DFT results

## GaN$_6$Sc$_3$Y$_2$ (space group P3m1), on the lattice of Sc3In2GaN6
HISS results
computed smallest direct gap: 4.337 eV

## cubic spinel CdIn$_2$O$_4$, +1.2% biaxial strain in the (111) plane
SOGGA11 results
computed smallest direct gap: 1.635 eV

## SnTe (space group Pnma), at 1 GPa
HISS+SOC results
computed smallest direct gap: 0.829 eV
experiment: SnTe (Fm-3m) at ambient pressure: band gap = 0.18 eV

## stannite-type CdCu$_2$SiTe$_4$, -3% uniaxial strain along [100], other dimensions held
HSE06 results
computed smallest direct gap: 1.369 eV
strain energy: 5.870 meV/atom
longitudinal stress in uniaxial tension (+) or compression (−): -2.249 GPa

## BaCaOS (space group P6$_3$mc)
HISS+SOC results
computed smallest direct gap: 5.023 eV

## Ga$_2$Na$_2$OSe$_3$ (space group C2)
BLYP results
computed smallest direct gap: 1.968 eV

## FI$_2$Y (space group P6$_3$/mmc), +3% biaxial strain in the (11-20) plane
HSE06+D3 results
computed smallest direct gap: 3.587 eV
strain energy: 5.188 meV/atom
mean in-plane stress (negative in compression): 0.956 GPa

## Al$_5$InSb$_6$ (space group P3m1), on the lattice of InGa5Sb6
PBEsol results
computed smallest direct gap: 0.613 eV

## ordered Zn$_{0.5}$Hg$_{0.5}$O (space group C2/c), -3% biaxial strain in the (001) plane
DD-PBE0 results
computed smallest direct gap: 2.220 eV

## InGaPSb (space group Pmm2)
r2SCAN0 results
computed smallest direct gap: 1.344 eV

## ordered Sn$_{0.4}$Ge$_{0.2}$Si$_{0.4}$ (space group R$\bar{3}$m), +1.6% biaxial strain in the (0001) plane
HSE06 results
remark: doubtful
computed smallest direct gap: 0.419 eV

## vacancy-ordered double perovskite Cl$_6$Rb$_2$Sn, +2% uniaxial strain along [001]
HSE06 results
computed smallest direct gap: 3.841 eV
experiment: unstrained Cl6Rb2Sn (Fm-3m): optical gap = 4.42 eV (powder, diffuse reflectance)

## M'-O$_4$TaY (space group P2/c), +4.5% shear strain between [010] and [100]
optB88-vdW results
computed smallest direct gap: 4.458 eV
experiment: unstrained O4TaY (C2/c): band gap = 5.0 eV (transmittance)

## CsLaS$_2$ (space group P6$_3$/mmc)
HISS results
computed smallest direct gap: 4.010 eV

## Ra$_3$Se$_4$Sr (space group Cmmm), on the lattice of Ra3SrS4
DD-RSH-CAM results
computed smallest direct gap: 3.379 eV

## Ba$_2$S$_2$Se$_2$Zr (space group I4/mmm)
PBEsol0 results
computed smallest direct gap: 1.786 eV

## Li$_2$S$_2$Sr (space group P$\bar{3}$m1), on the lattice of Li2SrSe2
PBEsol results
computed smallest direct gap: 3.207 eV

## HIOSr (space group P6$_3$mc), at 6 GPa
B3LYP+SOC results
computed smallest direct gap: 5.139 eV

## CsZn₄P₂As (space group P4/mmm)
SCAN0 results
computed smallest direct gap: 1.756 eV

## Al$_2$Se$_5$ (space group I4/m)
HISS results
computed smallest direct gap: 2.833 eV

## Ca$_3$N$_2$ (space group P$\bar{3}$m1), -1.2% biaxial strain in the (10-10) plane
HSE06 results
computed smallest direct gap: 2.961 eV
strain energy: 0.765 meV/atom
mean in-plane stress (negative in compression): -0.558 GPa
experiment: unstrained Ca3N2 (α, anti-bixbyite, Ia-3): band gap = 1.55 eV

## O$_3$Te (space group Pnna)
DD-RSH-CAM results
computed smallest direct gap: 4.843 eV

## Be$_2$HgSSe$_2$ (space group Cmc2$_1$)
vdW-DF-cx results
computed smallest direct gap: 1.915 eV

## KNa$_2$OPS$_3$ (space group Cm), at 1.5 GPa
HSE06 results
computed smallest direct gap: 4.347 eV

## Cd$_2$MgTe$_4$Zn (space group Pmm2)
vdW-DF-cx results
computed smallest direct gap: 1.276 eV

## Mg$_5$O$_6$Zn (space group P2/m)
LDA results
computed smallest direct gap: 3.810 eV

## 3R-GaSe, +4.5% shear strain between [11-20] and [1-100]
HSE06+D3 results
computed smallest direct gap: 1.879 eV
strain energy: 5.620 meV/atom
stress in shear: 1.719 GPa
experiment: unstrained GaSe (R3m): band gap = 2.01 eV (295 K, photoluminescence peak)

## BeCuP (space group F$\bar{4}$3m)
r²SCAN results
computed smallest direct gap: 1.872 eV

## GeIn$_4$Sb$_2$Se (space group I$\bar{4}$2m)
CAM-B3LYP results
computed smallest direct gap: 2.278 eV

## C$_7$Si$_4$Ti$_3$ (space group R3m)
optB88-vdW results
computed smallest direct gap: 1.206 eV

## ordered ZrS$_{0.5}$Se$_{1.5}$ (space group Pm)
r2SCAN+D3(BJ) results
computed smallest direct gap: 0.949 eV

## AsGa$_2$InP$_2$ (space group I$\bar{4}$m2), at 1 GPa
evGW0@r2SCAN results
computed smallest direct gap: 1.815 eV